1. PdNb2S4TeSe in Cm: HSE06+D3(BJ) average volume per atom 19 A^3/atom
2. WCo2B4 in Immm: BEEF-vdW average volume per atom 8 A^3/atom
3. AgCuAu2 in Pmm2: PET-OMAD-S (machine-learned potential) average volume per atom 16 A^3/atom
4. Rb2KZrOF5 in I4mm: SevenNet-l3i5 (machine-learned potential) average volume per atom 20 A^3/atom
5. Pt5Cu in Cmmm: BLYP average volume per atom 16 A^3/atom
6. CuInS2 in P3m1: HSEsol average volume per atom 19 A^3/atom [experiment: CuInS2 (I-42d): volume 21.20 Å³/atom (diffraction)]
7. WCu3 in Pmm2: MACE-MPA-0 (machine-learned potential) average volume per atom 13 A^3/atom
8. Hf3ZrZn2In2 in I4mm: r²SCAN+rVV10 average volume per atom 19 A^3/atom
9. Hf2NbCN2 in Imm2: SevenNet-l3i5 (machine-learned potential) average volume per atom 12 A^3/atom
10. AuInPd in F-43m: rev-vdW-DF2 average volume per atom 21 A^3/atom
11. RaCaSe2 in R-3m: optB88-vdW average volume per atom 32 A^3/atom
12. CaZn2GaSi in I-4m2: GGA-PBEsol average volume per atom 18 A^3/atom
13. Zr4SiC2S in P-6m2: r²SCAN average volume per atom 16 A^3/atom
14. TlNaS in P4/nmm: PET-OMAD-S+D3(BJ) (machine-learned potential) average volume per atom 23 A^3/atom
15. Ir2Si in P-62m: HISS average volume per atom 14 A^3/atom
16. NbTaSi2C4 in P3m1: r²SCAN average volume per atom 12 A^3/atom
17. ScAgCuAl in F-43m: r²SCAN average volume per atom 16 A^3/atom
18. Li2Si in R-3m: AM05 average volume per atom 16 A^3/atom
19. BaCaMo4O8 in Amm2, +1.2% uniaxial strain along [001]: GGA-PBEsol average volume per atom 12 A^3/atom
20. scheelite-type ZrGeO4, P = 5 GPa: PET-OMAD-S (machine-learned potential) average volume per atom 10 A^3/atom [experiment: ZrGeO4 (I41/a) at ambient pressure: volume 10.41 Å³/atom (diffraction)]
21. AgIn2NiBiSb in C2: HSE06 average volume per atom 22 A^3/atom
22. Cu2CaGeSe4 in I-42m: OFR2 average volume per atom 23 A^3/atom
23. WMoPtAl in F-43m: EAM (force field) average volume per atom 17 A^3/atom
24. TaGe2 in I4/mcm: TPSS average volume per atom 18 A^3/atom [experiment: TaGe2 (P6222): volume 15.79 Å³/atom (diffraction)]
25. LaO in Fm-3m: r²SCAN average volume per atom 17 A^3/atom
26. Ga6PAs4Sb in Pmm2: OFR2 average volume per atom 23 A^3/atom
27. Ga2Se3 in I41md, -1.2% biaxial strain in the (001) plane: GGA-PBEsol average volume per atom 27 A^3/atom [experiment: unstrained Ga2Se3 (Cc): volume 24.56 Å³/atom (diffraction)]
28. IrSn2 in Fm-3m: HSE06 average volume per atom 21 A^3/atom [experiment: volume 21.22 Å³/atom (diffraction)]
29. Pb4Sn2SeTe5 in P3m1: GGA-PBEsol average volume per atom 32 A^3/atom
30. CsLu2F7 in Cmmm: SevenNet-0 (machine-learned potential) average volume per atom 17 A^3/atom
31. Ba2RuH6 in Fm-3m: PET-OMat-S (machine-learned potential) average volume per atom 15 A^3/atom
32. BeTe in F-43m, -0.75% uniaxial strain along [110]: GGA-PBEsol average volume per atom 22 A^3/atom